Simulation summary

Task: estimate the GFN1-xTB (tight binding) result for GeC (P6_3/mmc).
Answer: density of electronic states g(E) within roughly 0.2 eV on either side of the Fermi level 0.304 states/eV per atom and mean Fermi velocity ⟨vF⟩ 4.863 10⁵ m/s

Task: estimate the GGA-PBEsol result for Mg3HgSeSTe2 (P3m1).
Answer: electron effective mass m* 0.11 mₑ

Q: What does r2SCAN meta-GGA give for zinc tin oxide (ZnSnO2) (Pm) (at p = 4 GPa)?
A: The volume per atom is 14.0 Å³ per atom.

Task: estimate the rev-vdW-DF2 result for gallium antimonide (GaSb) (P4/nmm).
Answer: ρ_calc 6.700 g/cc, mean distance to the closest neighbouring atom 3.074 Å, a-axis length 3.208 Å, c lattice constant 9.221 Å and average nearest-neighbor distance at the 12-coordinate Ga site 3.119 Å
As measured, GaSb (cubic, F-43m) has a density of 5.61 g/cm³.

Task: estimate the GGA-PBEsol result for sodium lithium phosphide (NaLi5P2) (P3m1) (biaxially strained by -1% in the (0001) plane).
Answer: total (electronic + ionic) dielectric constant 11.8

Task: estimate the GGA-PBEsol result for TiNbCo4Al2 (R-3m).
Answer: net spin moment 0.38 μ_B/atom

Q: What does PBE0 give for hafnium tin oxide (Hf2SnO6) (Immm)?
A: The calculated minimum direct energy gap is 4.319 eV.

Task: estimate the BLYP result for HfSiC2 (R3m).
Answer: formation enthalpy -0.18 eV per atom

Q: What does r2SCAN meta-GGA give for the Au-Ag-Cu-In compound AuAg2Cu2In7 (P2) (-3% biaxial (001) strain at constant perpendicular cell length)?
A: The mean distance to the closest neighbouring atom is 2.740 Å, the shortest Au nearest-neighbour distance is 2.812 Å and the longest Au–neighbour distance in the first coordination sphere is 3.632 Å.

Task: estimate the GGA-PBEsol result for In4PSb3 (Cm) (biaxially strained by +1.6% in the (010) plane).
Answer: a-axis length 15.14 Å, b 4.448 Å, c lattice constant 7.916 Å, ρ_calc 5.412 g/cc, mean distance to the closest neighbouring atom 2.707 Å and shortest In nearest-neighbour distance 2.582 Å

Task: estimate the PET-OMat-S (machine-learned potential) result for PbZrO3 (Cmcm).
Answer: volume per atom 14.4 Å³ per atom
As measured, PbZrO3 (Pbam) has a volume of 14.27 Å³/atom (100 K, diffraction).

Task: estimate the GGA-PBE result for Pb5Si3C2 (Cm).
Answer: calculated bandgap 0.00 eV